Computed values

CuPd4 [I4/mmm, no. 139] by DFT-r2SCAN -> cell volume per atom 14.3 Å^3/atom
Cu2O5S2Sc2Sr3 [I4/mmm, no. 139] by DFT-r2SCAN -> cell volume per atom 15.3 Å^3/atom [experimental value: volume 15.42 Å³/atom (diffraction)]
BaBiPt2Sn [P4/nmm, no. 129] by DFT-r2SCAN -> cell volume per atom 25.4 Å^3/atom
O3RaSr2 [P-3m1, no. 164] by DFT-r2SCAN -> cell volume per atom 19.1 Å^3/atom